Computed values

Calculations on rhombohedral lithium indium oxide (#166) with r2SCAN+rVV10 yield a calculated min. direct gap of 3.174 eV.
With SG4, we obtain for tetragonal GeO4Sn (#119) (-2.4% biaxial strain in the (001) plane) a calculated min. direct gap of 1.934 eV.
Experiment gives SiO2 (P42/mnm) an optical gap of 8.75 eV (single crystal, 290 K, optical absorption threshold). Calculations on monoclinic silica (#4) with HSE06 yield a calculated min. direct gap of 7.404 eV.
Calculations on monoclinic In2N4ScY (#12) with HSE06 yield a calculated min. direct gap of 3.152 eV.
Experiment gives unstrained MgSe (zincblende, F-43m) a band gap of 4.0 eV. Calculations on rock-salt magnesium selenide (#225) (-0.75% uniaxial strain along [111]) with PBEsol yield a calculated min. direct gap of 2.479 eV.
In the lab, MgGeN2 (Pna21) shows a band gap of 4.28 eV (film, optical transmittance). Calculations on rhombohedral magnesium germanium nitride (#166) (+1.5% biaxial strain in the (10-10) plane) with HSE06 yield a calculated min. direct gap of 4.062 eV.
With B3PW91, we obtain for rhombohedral CdO2Sr (#166) a calculated min. direct gap of 3.823 eV.
Calculations on monoclinic Au2Cs3P2Rb (#6) with optB88-vdW yield a calculated min. direct gap of 0.882 eV.
Calculations on chalcopyrite zinc tin nitride (#122) (at 7.5 GPa) with evGW0@r2SCAN yield a calculated min. direct gap of 1.150 eV.
With GW (G₀W₀@r2SCAN), we obtain for monoclinic Au2S3Si (#9) a calculated min. direct gap of 3.146 eV.
Calculations on cubic copper tantalum selenide (#215) (on the lattice of Cu3AsSe4) with HSE06 yield a calculated min. direct gap of 1.766 eV.
Calculations on SrZnOS (P63mc) with LDA yield a calculated min. direct gap of 2.329 eV.
With B3PW91, we obtain for tetragonal BaMgO2 (#129) a calculated min. direct gap of 4.675 eV.
In the lab, unstrained WSe2 (2H, P63/mmc) shows a smallest direct gap of 1.71 eV (77 K, A exciton transition energy, exciton binding not added). Calculations on 2H-WSe2 (P63/mmc) (+4.5% shear strain between [11-20] and [0001]) with HSE06+D3 yield a calculated min. direct gap of 2.037 eV, a strain energy of 1.793 meV/atom and a σ_shear of 0.602 GPa.
Experimentally, WO3 (P21/c) at ambient pressure has a smallest direct gap of 3.5 eV (direct optical gap, photoelectrochemical). Calculations on γ-tungsten trioxide (at 5 GPa) with LAK yield a calculated min. direct gap of 2.769 eV.
Calculations on orthorhombic Ag2HgSe4Si (#31) with LC-ωPBE yield a calculated min. direct gap of 5.698 eV.